Crystal	Space group	Case	Theory	Remark	Result	measured
hafnium zirconium titanium oxide HfZr₂TiO₈	Pm	neutral lithium interstitial (Liᵢ), 24-atom cell	GGA-PBE	-	total spin moment per cell 1 μB; maximum local spin moment 0.679 μB	-
wurtzite SnC	-	-	GGA-PBE	-	calculated widest band gap in the vicinity of the Fermi level 0.825 eV; calculated HOMO-LUMO gap 0.825 eV	-
In₄TeSe₂S	P3m1	tin-on-indium substitution (SnIn) (site 2 of 4), 1 in 16	PBE+D3(BJ)	-	calculated HOMO-LUMO gap 0.000 eV	-
LuNi₂B₂C(100) slab	I4/mmm	5.1 Å film	r²SCAN	-	work function 4.3 eV	-
AlOF	Pmmn	sheet, 1 layer	PBEsol+D3(BJ)	-	ionisation energy 8.0 eV	-
TiMo	Cmmm	(100) surface, 11.1 Å film	r²SCAN	-	near-Fermi-level density of states (DOS, window half-width ≈ 0.2 eV) 1.272 states/eV per atom	-
cobalt germanide Co₃Ge₂	P6̄m2	(112̄0) slab, 7.7 Å film	GGA-PBEsol	-	surface energy σ 1.7 J m⁻²	-
Al3PAs2	Imm2	(010) surface, 18.0 Å film	LAK	doubtful: it includes the strain energy of another functional's geometry	surface energy σ 0.9 J m⁻²	-
chalcopyrite CuInTe₂(110) slab	-	8.9 Å film	HSE03	-	calculated Eg^dir 1.256 eV	bulk CuInTe2 (I-42d): band gap 0.95 eV
GeSc₂Te₄	I4̄m2	-	GGA-PBEsol	-	heat of formation -0.8 eV atom⁻¹	-
HfNF(100) slab	Pmn2₁	5.0 Å film	GGA-PBE	-	nearest-neighbor distance averaged over all atoms 1.996 angstrom; vertical distance between the film's topmost and bottommost nuclei 5.135 angstrom; minimum interatomic distance 1.944 angstrom	-
Ca₂MgP₂O₈	R3̄m	-	GGA-PBE	-	average electron effective mass 0.45 m_e	-
ordered Hf₀.₇₅Zr₀.₂₅O₂	P4̄m2	-	LDA	-	lattice constant a 3.542 angstrom; lattice constant c 10.18 angstrom	-
indium gold antimonide InAuSb₂	R3m	-	GGA-PBE	-	volume per atom 33 Å³ per atom	-
scandium yttrium nitride Sc₂YN₃	P3̄m1	(101̄0) slab, 5.6 Å film	GGA-PBE	-	work function 3.7 eV	-
HfSiO₄(100) slab	P4̄2₁m	9.0 Å film	WC	-	ionisation energy 7.4 eV	-
h-MgO(112̄0) slab	-	7.0 Å film	LAK	-	conduction band minimum below the vacuum level 2.1 eV	MgO (Fm-3m): electron affinity 0.85 eV
VSe2	P-3m1	sheet, 1 layer	PBE+D3(BJ)	-	cleavage energy Ecl 0.6 J m⁻²	-
ordered SnSe₀.₅Te₀.₅(112̄0) slab	R3̄m	4.3 Å film	GGA-PBE	-	conduction band minimum below the vacuum level 3.7 eV	-
palladium nickel silicide PdNiSi₂	Pmm2	(110) slab, 6.8 Å film	GGA-PBEsol	-	surface energy σ 1.1 J m⁻²	-
rock-salt BaSe	Fm-3m	(110) surface, 13.9 Å film	MACE-MPA-0 (machine-learned potential)	-	surface energy σ 0.6 J m⁻²	-
calcium magnesium telluride Ca₃MgTe₈	R3̄	-	r²SCAN	doubtful	harmonic average of the effective mass of holes over crystal directions 1.323 m_e	-
SbAsO₄	-	fluorine-on-oxygen substitution (FO) (site 3 of 3) in a sheet, 1 in 16	PBEsol+D3	doubtful	ionisation energy 5.7 eV	-
ordered CdS₀.₅Se₀.₅(112̄0) slab	R3̄m	5.9 Å film	PET-OMat-S (machine-learned potential)	-	surface energy σ 0.6 J m⁻²	-
GeSiC(010) slab	Imm2	3.4 Å film	GGA-PBEsol	-	ionisation energy 3.8 eV	-
CuPt-type In₀.₅Al₀.₅P(112̄0) slab	-	8.1 Å film	PBE+D3	doubtful: it includes the strain energy of another functional's geometry	surface energy σ 0.9 J m⁻²	-
lithium magnesium manganese oxide Li₂MgMn₃O₈	R3̄m	-	r2SCAN+rVV10	-	calculated widest band gap in the vicinity of the Fermi level 2.057 eV; calculated HOMO-LUMO gap 2.057 eV	-
3C-SiC	F-43m	(110) surface, 6.2 Å film, hydrogen-capped	GGA-PBEsol	-	ionisation energy 5.2 eV	-
CrAsBr	R3m	neutral As-on-Br antisite (site 1 of 2), 24-atom cell, from the pure elements	PET-OMat-S (machine-learned potential)	-	defect formation enthalpy ΔHf 1.7 eV	-
Na3AuO	Pm-3m	-	GGA-PBEsol	-	volume per atom 19 Å³ per atom	-
WC-type MoP(112̄0) slab	-	8.0 Å film	GGA-PBEsol	-	work function 4.6 eV	-
tantalum sulfide TaS₂	-	sheet	r²SCAN	-	near-Fermi-level density of states (DOS, window half-width ≈ 0.4 eV) 0.614 states/eV per atom	-